DFT results

When samarium monoaluminate (space group #62) is calculated with HSE06+D3, the G_iso is 132 GPa, the polycrystalline Young's modulus E is 327 GPa, the isotropic Poisson's ratio is 0.239, the stiffness matrix element C11 is 332 GPa, the stiffness matrix element C12 is 108 GPa and the stiffness matrix element C13 is 123 GPa. As measured, SmAlO3 (Pnma) has a shear modulus of 123 GPa (perovskite, isotropic aggregate). We ran r²SCAN+D4 on Tm2ZnS4 (space group Pnma) and found that its formation enthalpy is -2.0 eV/atom. We ran revPBE+D3 on rhombohedral Bi2Se3 (space group R-3m) and found that its stiffness matrix element C33 is 55.2 GPa, its stiffness matrix element C44 is 36.5 GPa and its stiffness matrix element C66 is 34.0 GPa. We ran revPBE+D3 on marcasite-type OsP2 (space group Pnnm) and found that its lattice constant a is 5.073 Å, its cell length b is 5.864 Å and its cell parameter along the c axis is 2.887 Å. In the lab, OsP2 (Pnnm) shows a = 5.101, b = 5.902, c = 2.918 Å (diffraction, on the paper's own axes).